Simulation summary

| Compound | Space group | System | Theory | Remark | Result | experimental value |
|---|---|---|---|---|---|---|
| L12 TiPd3 | - | uniaxially strained by -3.6% along [111] | HSE12s | - | calculated band gap 0.00 eV | - |
| Fe2Ir4Cu3 | C2/m | - | PET-OMat-S (machine-learned potential) | - | ΔHf 0.05 eV per atom | - |
| Fe2Co2Pd3 | R3m | +0.8% biaxial strain in the (0001) plane | hybrid DFT (HSE06) | - | calculated band gap 0.00 eV | - |
| Mn2IrO4 | Imma | Imma-ordered, unlike-pair fraction 46% | hybrid DFT (HSE06) | not the ground state; doubtful: it includes the strain energy of another functional's geometry | ΔHf -1.30 eV per atom | - |
| Fe5Si | P-62m | (0001)-plane biaxial strain: +1% | DFT-PBEsol | - | average in-plane normal stress (+ tensile, − compressive) 5.537 GPa | - |
| Ca4ZnS5 | R-3m | - | DFT (r2SCAN) | - | volume 21.7 Å³ per atom | - |
| Nb2Ir2GaBi | I-42d | - | MACE-MPA-0 (machine-learned potential) | - | volume 20.2 Å³ per atom | - |
| Zr2CoAs2 | P63/mmc | - | v2-sregTM | - | magnetic moment per atom 0.15 μ_B/atom | - |
| ZrNbGe2 | P-6m2 | at 5 GPa | WC | - | reflectance at 589 nm 45.22 %; n at 589 nm 3.364; k at 589 nm 2.349; n at 193 nm 2.230; k at 193 nm 2.205 | - |
| Na5CuN2 | I4/mmm | at 4 GPa | hybrid DFT (HSE06) | doubtful | calculated direct gap Eg,dir 0.853 eV | - |
| Mg7MnO8 | P4/mmm | uniaxially strained by -1% along [110] | DFT (r2SCAN) | - | magnetic moment per atom 0.31 μ_B/atom | - |
| wolframite indium orthoniobate | - | - | hybrid DFT (HSE06) | - | volume 12.0 Å³ per atom | volume 11.96 Å³/atom (diffraction) |